Simulation summary

Crystal & Space group & System & Theory & Result & experiment \\
\hline
monoclinic Na$_2$ZnSn$_3$ & #8 & temperature: 300, bands: hse06, doping: 20 & Boltzmann transport with scattering in proportion to the density of states (r2SCAN's bands fitted to HSE06's, with spin-orbit coupling) & thermoelectric power for 10²⁰ electrons/cm³ at room temperature assuming a relaxation time inversely proportional to the density of states 2 μV/K; thermopower at p = 10²⁰ cm⁻³ and T = 300 K with a scattering rate proportional to the density of states 0.0 μV/K & - \\
tetragonal FeCo$_4$In$_5$ & #123 & - & DFT (r2SCAN) & density 9.24 g/cm³; E$_{hull}$ (compound itself excluded from the hull) 259 meV/atom; cohesive energy (E$_{coh}$) 3.35 eV per atom; N(E$_F$) 0.32 per eV per atom & - \\
rhombohedral Sc$_3$VO$_6$ & #148 & - & spin-polarised G0W0 from HSE06 (with r2SCAN+U's spin-orbit coupling added) & conduction-band-edge exchange splitting ΔE$_{ex}$ (G₀W₀/HSE06 + SOC) 0.96 eV; SOC-corrected G₀W₀ bandgap (HSE06 starting point) 3.53 eV; energy of the lowest unoccupied d state above the CBM (G0W0 on HSE06, with SOC) 0.00 eV & - \\
monoclinic Mn$_2$Fe$_3$Ge & #13 & - & DFT (r2SCAN) & heat of formation 0.06 eV per atom & - \\
Ba2AuBi & Fm-3m & temperature: 300 & Boltzmann equation in PET-MAD, on a structure that the potential relaxed and DFT didn't & MLIP-predicted mean relative line width of the phonon modes at room temperature from the Peierls-Boltzmann equation 13.59 % & - \\
tetragonal Li$_2$Sr$_2$Nb$_3$O$_{10}$ & #139 & - & PBEsol+DMFT at 600 K, paramagnetic & DMFT mass renormalization 1.16; Sommerfeld coefficient γ per formula unit from DMFT 12.3 mJ/(mol K²); instantaneous on-site magnetic moment m$_{inst}$ (DMFT) 1.424 μB; DMFT persistent local moment 0.19 μB; band gap of the paramagnetic state from DMFT 0.0 eV & - \\
orthorhombic Ca$_3$VN$_3$ & #63 & - & DFT (r2SCAN) & density 3.20 g/cm³; E$_{hull}$ (compound itself excluded from the hull) -38 meV/atom; cohesive energy (E$_{coh}$) 4.88 eV per atom & - \\
rhombohedral cuprous ferrite & - & - & r2SCAN+U+rVV10 & net magnetic moment μ 0.00 Bohr magnetons per atom & saturation moment per atom = 1.25 μB (delafossite, rhombohedral, powder, in a saturating field, 8 K, pulsed-field magnetization) \\